PBEsol run on BaO4Se in F-43m, cubic finished: cell volume per atom = 18.0 Å^3/atom; vs measured: BaO4Se (Pnma): volume 15.65 Å³/atom (diffraction)
LDA run on GeNi4Si3 in Pm, monoclinic, +1.5% uniaxial strain along [001] finished: cell volume per atom = 11.9 Å^3/atom
PBEsol run on Ge2InSbTe5 in Cm, monoclinic finished: cell volume per atom = 29.3 Å^3/atom
PBE run on Hg2SeTe in P3m1, trigonal finished: cell volume per atom = 33.9 Å^3/atom